triclinic GeSi₃C (P1, No. 1), O-for-C substitution (O_C) (next to 3 Ge and 1 Si), 1 in 6 / DFT (PBEsol) / density of states within about 0.4 eV of the Fermi energy 0.080 states/eV per atom
rhombohedral HfTiH₄ (R-3m, No. 166) / PET-MAD-S 1.6 (machine-learned potential) / lowest zone-center optical phonon frequency (negative if imaginary) 146.7 cm⁻¹
tetragonal YScInN₃(110) surface (I4mm, No. 107), 9.3 Å film / DFT (PBEsol) / average nearest-neighbor distance ⟨d_NN⟩ 2.234 Å / film thickness (nucleus to nucleus) 7.141 Å / min. internuclear distance 2.144 Å
polar orthorhombic hafnium(IV) oxide(100) surface (Pca2₁, No. 29), 10.5 Å film / HSE06@PBE / calculated minimum direct band gap 5.957 eV [experimental value: bulk HfO2 (monoclinic, P21/c): smallest direct gap 5.61 eV (powder, 300 K, diffuse reflectance)]
InGaAl2O6 (Cm), neutral O vacancy (next to 1 Al and 2 Ga), 30-atom cell, from the pure elements / SevenNet-l3i5 (machine-learned potential) / E_f 4.49 eV
hexagonal NbSiC₂ (P6₃mc, No. 186), Ga-for-Si substitution (Ga_Si), 1 in 8 / DFT (PBE) (remark: doubtful: it includes the strain energy of another functional's geometry) / energy of substitution 0.72 eV
Hf₂Te₃S₃, Se-for-S substitution (Se_S) (next to 2 Hf and 2 Te) in a sheet, 16.7% Se / BLYP / density of states within about 0.4 eV of the Fermi energy 0.189 states/eV per atom
α-dirhodium trioxide / DFT (PBEsol) / calculated largest eigenvalue gap in the neighborhood of the Fermi level 0.502 eV / calculated highest occupied to lowest unoccupied eigenvalue gap 0.502 eV [experimental value: band gap 1.4 eV (I)]
B2 HfCo (Pm-3m), (110) surface, 8.9 Å film / DFT (PBE) / density of states within about 0.2 eV of the Fermi energy 0.698 states/eV per atom / maximum site-projected spin moment 0.039 Bohr magnetons
hexagonal titanium monosulphide(11-20) surface (P-6m2, No. 187), 4.9 Å film / DFT (PBE) / average nearest-neighbor distance ⟨d_NN⟩ 2.439 Å / film thickness (nucleus to nucleus) 3.689 Å / min. internuclear distance 2.416 Å
HfZrO4 (Pc) / PBE0@PBE / calculated largest eigenvalue gap in the neighborhood of the Fermi level 6.436 eV / calculated highest occupied to lowest unoccupied eigenvalue gap 6.436 eV
tetragonal caesium superoxide (I4/mmm, No. 139), N-for-O substitution (N_O), under -2% of biaxial strain in the (001) plane, 1 in 16 / BLYP (remark: doubtful: it includes the strain energy of another functional's geometry) / energy of substitution 1.28 eV
In4GaP2Sb3 (Cm) / PET-MAD-S 1.6 (machine-learned potential) / v_L (polycrystal) 3.981 km/s / polycrystalline transverse sound velocity 2.187 km/s / θ_D from the mean sound velocity 234.3 K
rhombohedral Mg₂TiGeO₆ (R3, No. 146) / DFT-LDA (remark: doubtful) / hole effective mass (harmonic mean over directions) 3.935 m_e
orthorhombic titanium(IV) oxide(001) surface (Pnma, No. 62), 9.1 Å film / Buckingham (force field) / surface energy γ 0.74 J m⁻² [experimental value: TiO2 (rutile, P42/mnm): mean surface energy 2.2 J/m² (anhydrous surface)]
wurtzite cadmium(II) selenide(10-10) surface (P6₃mc, No. 186), 15.2 Å film / DFT (PBE) / E_vac − E_VBM 5.70 eV [experimental value: CdSe (P63mc): ionisation energy 6.62 eV (photoemission)]